Benchmark for shandite-type Pd3Pb2Se2

Lattice constant c: experiment: 14.621 Å (diffraction) | calculated: DFT (r2SCAN) 14.63 Å
Lattice constant a: experiment: 5.893 Å (diffraction) | calculated: DFT (r2SCAN) 6.009 Å